Q: What does DFT (r2SCAN) give for W5MoN6 (space group P-6m2) (+1.5% biaxial strain in the (0001) plane)?
A: The V/N is 10.4 Å³ per atom.

Task: estimate the SCAN result for MgNiFe4O8 (space group R3m).
Answer: net magnetic moment μ 0.86 Bohr magnetons per atom
Measurements on MgNiFe4O8 (alloy, Fd-3m) find a saturation moment per atom of 0.2132 μB (nanostructure, 5 K, SQUID saturation magnetization).

Task: estimate the PBE+D3(BJ) result for ordered InSe0.5S0.5 (space group P-6m2).
Answer: elastic modulus C13 12.88 GPa, elastic modulus C33 37.15 GPa, elastic modulus C44 9.01 GPa and Poisson's ratio νH in the Hill approximation 0.276

Task: estimate the EAM (force field) result for Fe2Co3Au3 (space group P-4m2).
Answer: elastic modulus C44 68.90 GPa

Task: estimate the PET-MAD-S 1.6 (machine-learned potential) result for ordered Cd0.5Zn0.5O (space group P-4m2) (+2.4% biaxial strain in the (001) plane).
Answer: V/N 13.9 Å³ per atom

Task: estimate the DFT (PBE) result for a freestanding sheet of thallium thiogallate (TlGaS2) (remark: doubtful).
Answer: ionization potential (IP) 5.62 eV

Task: estimate the DFT (PBEsol) result for AgLiTa2S6 (space group Cmmm) (at 1.5 GPa).
Answer: N(E) within ~0.2 eV of EF 0.201 states/eV per atom

Q: What does DFT (PBEsol) give for Ni2In-type dicobalt germanide?
A: The N(E) within ~0.2 eV of EF is 1.119 states/eV per atom.

Task: estimate the HSE06@PBE result for LiAlSbNbO6 (space group Pm).
Answer: calculated direct gap Eg,dir 4.607 eV

Task: estimate the DFT (PBEsol) result for Fe3Sn (space group Fm-3m) (spins ferromagnetic).
Answer: N(E) within ~0.4 eV of EF 0.885 states/eV per atom, spin polarization near the Fermi level -35.56 % and largest local spin magnetic moment μ_spin 2.555 Bohr magnetons
In experiments on Fe3Sn (P63/mmc), the ordered moment is 2.2 μB (for Fe, saturation magnetisation).

Q: What does PBE+D4 give for Ga2AlNAs2 (space group I-4m2) (remark: without LO-TO splitting)?
A: The highest optical phonon frequency at Γ is 476 cm⁻¹.

Task: estimate the DFT (PBE) result for zinc tin trioxide (ZnSnO3) (space group C2/m) (-0.8% biaxial strain in the (100) plane).
Answer: V/N 12.7 Å³ per atom

Task: estimate the DFT (PBEsol) result for a sheet of TiSSe.
Answer: WF 5.49 eV

Q: What does optB88-vdW give for Pb3ZrTi2O9 (space group Pm) (remark: doubtful)?
A: The average electron effective mass is 1.04 m₀.

Q: What does PW91 give for TiVO4 (space group Pc) (+1.5% biaxial strain in the (010) plane)?
A: The net magnetic moment μ is 0.17 Bohr magnetons per atom.

Task: estimate the PET-OMat-S (machine-learned potential) result for L10 NiCu (+1% uniaxial strain along [110]).
Answer: V/N 11.2 Å³ per atom

Q: What does PET-OMAD-S (machine-learned potential) give for Sn3GeSi8 (space group Cm) (-1% uniaxial strain along [010])?
A: The V/N is 23.3 Å³ per atom.

Q: What does DFT (LDA) give for SiSe2 (space group P-3m1)?
A: The structural energy difference relative to the Ibam form is -0.340 meV atom⁻¹.

Task: estimate the DFT (PBE) result for In2O (space group Pn-3m).
Answer: V/N 23.2 Å³ per atom

Q: What does DFT (PBEsol) give for Ga3Sb2As (space group P3m1) (-1.5% biaxial strain in the (0001) plane)?
A: The N(E) within ~0.2 eV of EF is 0.026 states/eV per atom, the strain energy Es is 5.117 meV atom⁻¹ and the average of the two in-plane principal stresses (tension taken as positive) is -2.004 GPa.

Task: estimate the PET-OMat-S (machine-learned potential) result for CuAu-ordered GaAs0.5Sb0.5 (remark: without LO-TO splitting).
Answer: highest optical phonon frequency at Γ 231 cm⁻¹

Q: What does DFT (PBEsol) give for titanium(III) oxyfluoride (TiOF) (space group R-3m) (-0.5% biaxial strain in the (0001) plane)?
A: The V/N is 9.9 Å³ per atom.

Q: What does DFT (PBEsol) give for ordered Hf0.5Zr0.5O2 (space group P2/c)?
A: The mean bond length between the Zr site and its 6 nearest neighbours is 2.091 Å.

Q: What does optB88-vdW give for Ru2CoSn (space group P4/mmm)?
A: The net magnetic moment μ is 0.64 Bohr magnetons per atom.